## double perovskite Ba₂ScSbO₆
PBEsol results
volume: 13.7 Å³/atom

## Ga2 In3 P2 Sb3 in C2, (010) biaxial strain, ε = -0.8%
PBEsol results
volume: 27.9 Å³/atom

## Co3 Fe2 Ni1 in P4mm
r2SCAN+rVV10 results
volume: 11.0 Å³/atom

## Mn1 Pd1 in Cmmm
PET-OMat-S (machine-learned potential) results
remark: not the ground state
volume: 15.1 Å³/atom
measured: Mn1 Pd1 (P4/mmm): volume = 14.84 Å³/atom (diffraction)

## Cu3 Li1 Te4 Ti1 in P4̄3m, (111) biaxial strain, ε = +1.5%
PBEsol results
volume: 24.4 Å³/atom

## C1 Ge1 Sn2 in P6₃mc, (101̄0) biaxial strain, ε = -1.2%
HSE06 results
volume: 21.5 Å³/atom

## Nowotny–Juza LiMgAs
MS2 results
volume: 19.5 Å³/atom

## Al6 Cu1 La1 in P4/mmm
LDA results
volume: 18.5 Å³/atom

## Al2 As1 Na6 P3 in Cm
PET-OMAD-S+D3(BJ) (machine-learned potential) results
volume: 20.8 Å³/atom

## Br2 Cl1 Cs2 I3 Pb1 in Fmm2
PBEsol results
volume: 39.3 Å³/atom

## Li2 O6 Os1 Sr1 in Fm3̄m
PBEsol results
volume: 15.1 Å³/atom

## Co3 Ni2 Pd1 in P6̄m2, (112̄0) biaxial strain, ε = -0.5%
PET-OMat-S (machine-learned potential) results
volume: 11.7 Å³/atom

## Pt1 S1 Se3 Sn1 in P3m1
optB88-vdW results
volume: 23.3 Å³/atom

## Ir2 Mg1 Mo1 in P4/mmm
PET-OMat-S (machine-learned potential) results
volume: 15.1 Å³/atom

## Pd8 S1 Te1 in P4̄, (001) biaxial strain, ε = -0.8%
r²SCAN results
volume: 16.0 Å³/atom

## Cu2Ga2STe3 in C2, +1% biaxial strain in the (001) plane
r²SCAN results
volume: 25.2 Å³/atom

## Mg1 Pb1 Se2 in P3̄m1
PBEsol results
volume: 24.5 Å³/atom

## Ir3 Ni1 Ru2 Sc6 in C2/m
mBEEF results
volume: 16.3 Å³/atom

## C3 Mg2 N6 Zn1 in C2/m, under 4 GPa pressure
MACE-MPA-0 (machine-learned potential) results
volume: 11.0 Å³/atom

## Hg1 Se1 Te3 Zn3 in Amm2
PBEsol results
volume: 28.1 Å³/atom

## Pt2Mo-type VNi2 in Immm
LDA results
volume: 10.7 Å³/atom
measured: volume = 11.57 Å³/atom (diffraction)

## Ag2 Cd1 S4 Sn1 in I4̄2m
r²SCAN results
volume: 24.6 Å³/atom

## Cd1 Mg1 Se2 in P4̄m2
PET-OMAD-S+D3(BJ) (machine-learned potential) results
volume: 26.3 Å³/atom

## Bi1 Ga2 O8 P1 in Cmmm
SevenNet-0 (machine-learned potential) results
volume: 10.6 Å³/atom